Computed values

| crystal | symmetry | system | functional | result | expt. |
|---|---|---|---|---|---|
| orthorhombic MnCeBa2O5 | #36 | - | r²SCAN+U | ΔE_f -2.99 eV/atom | - |
| tetragonal Ga3Co | #136 | - | r²SCAN | bulk elastic modulus 114 GPa | - |
| tetragonal Ga2BeLa2O7 | #113 | (211) face | r²SCAN | surface formation energy 1.16 J m-2 | - |
| orthorhombic Zn3LaAs3 | #62 | - | r²SCAN+D4 | volume per atom 21.1 Å^3/atom | volume = 21.41 Å³/atom (296 K, diffraction) |
| AgC2N3 | P3121 | - | r²SCAN+rVV10 | total magnetic moment per atom 0.00 Bohr magnetons per atom | - |
| monoclinic Pt3OsSi4 | #6 | - | r²SCAN | density 12.45 g/cm3; decomposition energy ΔE_d (compound minus competing phases) -8 meV atom⁻¹; cohesive energy 6.11 eV/atom; density of states at the Fermi level 0.17 per eV per atom | - |
| orthorhombic Ta2HfC2 | #71 | (103) face | r²SCAN | E_ads(F) from r2SCAN -2.032 eV | - |
| monoclinic Zn2Sr2As3 | #12 | - | HSE | calculated minimum direct band gap 0.74 eV | - |